Computed values

RbTe [Pbam], +2.4% uniaxial strain along [100]
functional: PBEsol
remark: without LO-TO splitting
highest zone-center phonon: 159 cm-1

CoIr₃Ge₂ [P-6m2], on the lattice of PtIr3Ge2
functional: PBEsol
density of states within about 0.2 eV of the Fermi level: 0.672 states/eV per atom

IrCu2Al3 [P-3m1]
functional: vdW-DF-C09
density of states within about 0.2 eV of the Fermi level: 0.264 states/eV per atom

C₄H₆N₂S₂Sn [Pmmn], at 2 GPa
functional: HSE06+D3
longest distance from S to its first shell of neighbours: 1.592 Å
change in volume: -12.00 %

KNaSr₂Cl₆ [R3], -2.4% biaxial strain in the (10-10) plane
functional: LDA
calculated band gap: 5.08 eV

Ta3W2 [I4/mmm]
functional: r2SCAN
elastic constant C33: 341.3 GPa
elastic constant C44: 52.90 GPa
Poisson's ratio (Hill average): 0.386
longitudinal speed of sound in a polycrystal: 4.254 km/s
transverse speed of sound in a polycrystal: 1.835 km/s
elastic Debye temperature: 239.9 K
measured: Ta0.60W0.40 (alloy, A2 (bcc), Im-3m): Debye temperature = 291 K (calorimetric, low-temperature limit)

LaZn4Ga2 [Cmmm], at 20 GPa
functional: PBEsol+D3(BJ)
density of states within about 0.2 eV of the Fermi level: 0.260 states/eV per atom

LaCu2BiO2Se2 [Cmm2], on the lattice of LaCu2BiO2Te2
functional: M05
onset of strong absorption (10 per μm): 2.841 eV
reflectance at 589 nm: 26.35 %
refractive index at 589 nm: 3.109
extinction coefficient at 589 nm: 0.037
refractive index at 193 nm: 2.939
extinction coefficient at 193 nm: 1.481

CaHgGe [Pnma]
functional: PBEsol
density of states within about 0.4 eV of the Fermi level: 0.303 states/eV per atom
energy relative to the P63/mmc structure: -21.24 meV/atom

TaCoSe₅ [Cmcm]
functional: r2SCAN+rVV10
lattice constant a: 3.385 Å
lattice constant b: 12.30 Å
lattice constant c: 14.00 Å
density: 7.236 g/cm³
mean distance to the nearest neighbour: 2.419 Å
shortest distance from Se to its first shell of neighbours: 2.345 Å

Cu₂GaAlSe₄ [Aem2]
functional: LC-ωPBE
calculated smallest direct gap: 5.534 eV

Ca2Cu2Zn [Immm]
functional: PBEsol
lowest optical phonon at the zone centre (negative if imaginary): 98.90 cm⁻¹

Mg3Zn2Te5 [Cm]
functional: HSE06
calculated band gap: 2.80 eV

Al₃B₅N₅As₃ [P3m1]
functional: TPSS
density of states within about 0.4 eV of the Fermi level: 0.077 states/eV per atom

MoWO₆ [P4mm], -1.6% uniaxial strain along [110]
functional: HSE06@PBE
calculated smallest direct gap: 1.481 eV

CdZnTiSe4 [I-4]
functional: TPSS
remark: doubtful
electron effective mass: 0.64 m_e

Ce₂Pt₄ZnAl₃ [P-4m2], on the lattice of Ce2Pt4ZnSn3
functional: LDA
density of states within about 0.2 eV of the Fermi level: 2.418 states/eV per atom
spin polarisation near the Fermi level: 62.33 %
largest spin moment on one atom: 0.801 μB

ZrPdAuIn [F-43m], +1% biaxial strain in the (111) plane
functional: r2SCAN
density of states within about 0.2 eV of the Fermi level: 0.426 states/eV per atom
mean Fermi velocity: 6.084 10⁵ m/s
energy relative to the unstrained cell: 2.834 meV/atom
mean in-plane stress, positive in tension: 2.392 GPa

Ga₂HfO₅ [Cmcm]
functional: r2SCAN
electron effective mass: 0.37 m_e

C₃H₁₂GaN [R3m]
functional: r2SCAN+D3(BJ)
volume: 9.0 Å³/atom
measured: volume = 9.78 Å³/atom (150 K, diffraction)

Zr₂N₂Te [P-3m1], +0.75% uniaxial strain along [11-20]
functional: MACE-MPA-0 (machine-learned potential)
volume: 16.9 Å³/atom

AgSn2Sb [R-3m]
functional: MACE-MPA-0 (machine-learned potential)
shear modulus (Hill average): 10.58 GPa
Young's modulus (Hill average): 29.15 GPa
elastic constant C11: 56.68 GPa
elastic constant C12: 28.07 GPa
elastic constant C13: 36.03 GPa
elastic constant C33: 43.26 GPa

HfSe [P6₃/mmc]
functional: LDA
volume: 18.3 Å³/atom

AgZnBi [C2/m]
functional: HSE06
formation energy: 0.03 eV/atom

BiTlF₆ [R-3]
functional: PET-MAD-S 1.6 (machine-learned potential)
bulk modulus: 19 GPa

AlB2-type MnB₂ [P6/mmm], +1.12% shear strain between [1-100] and [0001]
functional: HSE06
density of states within about 0.4 eV of the Fermi level: 0.070 states/eV per atom

ZnTe [R-3m]
functional: rev-vdW-DF2
electron effective mass: 0.13 m_e
measured: ZnTe (cubic, F-43m): electron mass = 0.122 m_e

NbPt2Co [P4/mmm]
functional: HSE06
density of states within about 0.2 eV of the Fermi level: 0.266 states/eV per atom
mean Fermi velocity: 3.906 10⁵ m/s

C₄₆H₂₆Br₆N₈O₁₂ [P-1], at 1.5 GPa
functional: HSE06+D3(BJ)
lowest optical phonon at the zone centre (negative if imaginary): 15.63 cm⁻¹

Sr₅N₂Se₂ [C2/m], at 2 GPa
functional: GLLB-SC
calculated band gap: 2.46 eV

Al2TaNbO8 [Pnc2], at 12 GPa
functional: PBE0@PBE
calculated band gap: 5.78 eV

Y2S2Se [C2]
functional: PBEsol
formation energy: -2.04 eV/atom